Computed values

We ran DFT (r2SCAN) on hexagonal Li4BH4Cl3 (#186) and found that its E_form is -1.21 eV atom⁻¹.

We ran r2SCAN+rVV10 on ZrO(C4O4) (Pm) and found that its E_form is -1.39 eV atom⁻¹.

We ran DFT (r2SCAN) on hexagonal TaHgS2 (#187) and found that its E_form is -0.90 eV atom⁻¹.

We ran r2SCAN+rVV10 on hexagonal ZnThSi (#194) and found that its E_form is -0.69 eV atom⁻¹.

When rhombohedral Th5La3P8 (#166) is calculated with DFT (r2SCAN), the E_form is -1.79 eV atom⁻¹.

We ran r2SCAN+rVV10 on triclinic ordered Rb0.5Li0.5BeF3 (#1) and found that its E_form is -3.40 eV atom⁻¹.

When orthorhombic AuAg3Se2 (#67) is calculated with hybrid DFT (HSE06), the E_form is -0.17 eV atom⁻¹. As measured, AuAg3Se2 (I4132) has a formation enthalpy of -77.17 kJ/mol, or -0.1333 eV/atom (powder, 298.15 K, EMF of solid-state galvanic cells).

We ran r2SCAN+rVV10 on hexagonal IrRh2PrB2 (#191) and found that its E_form is -0.70 eV atom⁻¹.